First-principles data

With PBEsol, we obtain for Pb2SnSe2Te (Imm2) an average volume per atom of 29 Å³ per atom.
With r²SCAN, we obtain for W3Ge2Si4 (Cm) an average volume per atom of 14 Å³ per atom.
With PBE, we obtain for Pb$_3$ZrTi$_2$O$_9$ (Pm) an average volume per atom of 14 Å³ per atom.
Calculations on ordered Sn$_{0.5}$Si$_{2.5}$C (Cm) (-3% (001) biaxial strain) with r²SCAN yield an average volume per atom of 16 Å³ per atom.
Calculations on Ga2TeS (R-3m) with PET-OMat-S (machine-learned potential) yield an average volume per atom of 22 Å³ per atom.
With PBEsol, we obtain for indium (I-43d) an average volume per atom of 26 Å³ per atom. In the lab, In (I4/mmm) shows a volume of 26.02 Å³/atom (diffraction).
With LDA, we obtain for MnP-type NiSi (Pnma) (-1% biaxial strain in the (010) plane) an average volume per atom of 11 Å³ per atom. Experiment gives unstrained NiSi (Pnma) a volume of 12.15 Å³/atom (diffraction).
Calculations on Ga$_4$AlP$_2$As$_3$ (R3m) (-0.5% (0001) biaxial strain) with GFN1-xTB (tight binding) yield an average volume per atom of 23 Å³ per atom.
With PBE, we obtain for cubic barium stannate (Pm-3m) an average volume per atom of 15 Å³ per atom. Measurements on it find a volume of 13.87 Å³/atom (diffraction).
Calculations on tetragonal SiS2 (I-42d) (-0.8% biaxial strain in the (001) plane) with WC yield an average volume per atom of 21 Å³ per atom. Measurements on unstrained SiS2 (I-42d) find a volume of 21.34 Å³/atom (diffraction).
With PBEsol, we obtain for tungsten trioxide (Pm-3m) (uniaxially strained by -2% along [001]) an average volume per atom of 14 Å³ per atom. Experiment gives unstrained WO3 (P21/c) a volume of 13.24 Å³/atom (diffraction).
Calculations on AgTe (P6$_3$/mmc) with PET-OMat-S (machine-learned potential) yield an average volume per atom of 26 Å³ per atom. Experimentally, AgTe (Pnma) has a volume of 25.74 Å³/atom (diffraction).